DFT results

1. ordered Cd0.5Zn2.5As2 (P-42m, No. 111), in the unit cell of CdZn5P4: LDA (remark: doubtful) density of states within about 0.2 eV of the Fermi level 0.147 states/eV per atom
2. ZrTi2Nb2N5 (R3m): r²SCAN+rVV10 (remark: doubtful) density of states within about 0.2 eV of the Fermi level 0.383 states/eV per atom
3. B2 TiRu: MS2 density of states within about 0.2 eV of the Fermi level 0.227 states/eV per atom, mean Fermi velocity 7.522 10⁵ m/s
4. AuTlSeTe (P3m1), at 2 GPa: PBEsol (remark: doubtful) density of states within about 0.2 eV of the Fermi level 0.310 states/eV per atom
5. alpha-Sn (Fd-3m): PBEsol density of states within about 0.2 eV of the Fermi level 0.063 states/eV per atom, shear modulus (Hill average) 22.38 GPa, Young's modulus (Hill average) 57.13 GPa, elastic constant C11 63.49 GPa, elastic constant C12 32.09 GPa, elastic constant C44 28.38 GPa [lab value: C11 69 GPa (inelastic neutron scattering), C12 29.3 GPa (inelastic neutron scattering), C44 36.2 GPa (inelastic neutron scattering); Sn (I41/amd): shear modulus 20.8 GPa, Young's modulus 50 GPa]
6. Ge, two-dimensional structure: PBEsol density of states within about 0.2 eV of the Fermi level 0.144 states/eV per atom
7. Ag3Cd (P6_3/mmc, No. 194), under uniaxial strain of +2% in the [11-20] direction, other dimensions fixed: PBE density of states within about 0.2 eV of the Fermi level 0.226 states/eV per atom
8. Ta3CN2 (Amm2), +2.4% uniaxial strain along [100]: PBEsol (remark: doubtful: the average over energy may be far from the value at the Fermi level itself, and can even change the other way) density of states within about 0.2 eV of the Fermi level 0.227 states/eV per atom
9. ordered Hf0.5Zr0.5Se2 (Cmmm, No. 65), in the unit cell of HfTiSe4: PBEsol density of states within about 0.2 eV of the Fermi level 0.106 states/eV per atom
10. Ag3Cu3SnP (Pmm2, No. 25): PBEsol density of states within about 0.2 eV of the Fermi level 0.244 states/eV per atom
11. WSiAs (P4/nmm, No. 129), in the unit cell of TaSiAs: r2SCAN density of states within about 0.2 eV of the Fermi level 0.482 states/eV per atom
12. ordered RuCl2.5Br0.5 (Amm2, No. 38), biaxially strained by -3% in the (001) plane: PBE+D3(BJ) density of states within about 0.2 eV of the Fermi level 0.645 states/eV per atom, mean in-plane stress, positive in tension -2.599 GPa